formula, symmetry, case, method, remark, result, expt.
AlNb4C2P, "P-6m2, #187", "substitutional Hg impurity at the Al site, 1 in 4", HSEsol, -, density of states N(E) averaged over approximately EF ± 0.4 eV 0.307 states/eV per atom, -
Al4Nb2Y, "I4/mmm, #139", "neutral Al on the Nb site, 28-atom cell", HSE06, "doubtful: the average over energy may be far from the value at the Fermi level itself, and can even change the other way", density of states N(E) averaged over approximately EF ± 0.4 eV 0.428 states/eV per atom, -
MoP2, Cmc21, -, r²SCAN, -, a-axis length 3.163 Å; unit-cell parameter b 11.20 Å; c 5.001 Å, "a = 3.145, b = 11.184, c = 4.984 Å (X-ray powder diffraction, on the paper's own axes)"
AuBa2P, "R3m, #160", -, HSE06, -, calculated VBM–CBM gap 1.37 eV, -
AlFeF6, "R-3, #148", "neutral Fe on the Al site, 32-atom cell, from the pure elements", mBEEF, doubtful: it includes the strain energy of another functional's geometry, defect formation energy 5.43 eV, -
TiClI2, "Ama2, #40", "neutral vacancy on the Ti sublattice, 32-atom cell", r2SCAN+D3(BJ), "doubtful: the average over energy may be far from the value at the Fermi level itself, and can even change the other way", density of states N(E) averaged over approximately EF ± 0.4 eV 0.356 states/eV per atom; spin polarisation of the electronic states near the Fermi level 54.90 %, -
W4Mo4Cr, Fmmm, "(100) surface, 8.8 Å film", PBEsol, -, WF 4.83 eV, -
V3Pd4, Cmmm, "Zn substituting for Pd (15-fold site), 1 in 16", PBEsol, -, density of states N(E) averaged over approximately EF ± 0.4 eV 0.815 states/eV per atom, -
PtLa, "Fm-3m, #225", "(110) facet, 8.4 Å film", rev-vdW-DF2, -, WF 3.59 eV, -
Ta4GaAlC2, P-6m2, "N substituting for C, 1 in 8", PBEsol, -, density of states N(E) averaged over approximately EF ± 0.4 eV 0.348 states/eV per atom, -
CdI2, "R-3m, #166", "free-standing 2D crystal, 2 layers", rVV10, -, EA 4.26 eV, -
Ir3Fe, "Pm-3m, #221", "substitutional Cu impurity at the Fe site, 1 in 8", r²SCAN, -, density of states N(E) averaged over approximately EF ± 0.4 eV 0.936 states/eV per atom; spin polarisation of the electronic states near the Fermi level 17.14 %; net magnetic moment of the simulation cell (spin only) 25.97 μB; highest spin magnetic moment among all atomic sites 3.269 μB, -